First-principles data

| Formula | Symmetry | System | Theory | Result | observed |
|---|---|---|---|---|---|
| AuHgSn₈ | C222 | - | PET-MAD-S 1.6 (machine-learned potential) | lowest optical phonon at the zone centre (negative if imaginary) 26.91 cm⁻¹ | - |
| PtCo₂Si₆ | Immm | - | PBEsol | density of states within about 0.2 eV of the Fermi level 0.298 states/eV per atom | - |
| 8H-zinc sulphide | - | 4 GPa | PBEsol | computed smallest direct gap 2.307 eV | ZnS (8H, P63mc) at ambient pressure: band gap = 3.83 eV |
| rhodium metal | - | 7.5 GPa | r2SCAN | computed band gap 0.00 eV | Rh (Fm-3m) at ambient pressure: band gap = 0 eV (a metal, no gap) |
| SnCO₄ | I4̄ | (001)-plane biaxial strain: +1.2% | PBEsol | computed smallest direct gap 3.135 eV | - |
| Sc₃AlN₄ | P2₁/m | - | PBEsol | energy of formation -1.85 eV/atom | - |
| Ru₈GeSi₇ | Cm | - | MACE-MPA-0 (machine-learned potential) | energy of formation -0.55 eV/atom | - |
| In₆P₅As | P4̄m2 | - | SevenNet-0 (machine-learned potential) | volume 26.9 Å³/atom | - |
| 4H-silicon carbide | P6₃mc | +3% equibiaxial strain in (0001), other strain components zero | PET-OMAD-S+D3(BJ) (machine-learned potential) | energy relative to the unstrained cell 32.32 meV/atom; mean in-plane stress, positive in tension 15.93 GPa | - |
| Al2TaNbO8 | Cm | -2.4% biaxial strain in the (010) plane | PBE | lattice constant a 11.97 Å; lattice constant b 3.865 Å; lattice constant c 6.369 Å; density 5.393 g/cm³; mean distance to the nearest neighbour 1.852 Å; shortest distance from O to its first shell of neighbours 1.774 Å | - |
| La₂MnHfO₆ | P4/mmm | 3 GPa | PBEsol | computed band gap 0.00 eV | - |
| BaV₂Nb₂O₉ | Cmc2₁ | - | r2SCAN | net moment 0.29 μB/atom | - |